How well do first-principles methods describe Cu2ZnGeTe4 (I-4)?

Lattice thermal conductivity at 300 K: calculated: Boltzmann equation in PET-MAD, on a structure that the potential relaxed and DFT didn't, by the Boltzmann equation in a learned potential 9.99 W/(m K) | experiment: 3.8 W/(m K) (thermal conductivity, 295 K, less the electrons' part, lattice part)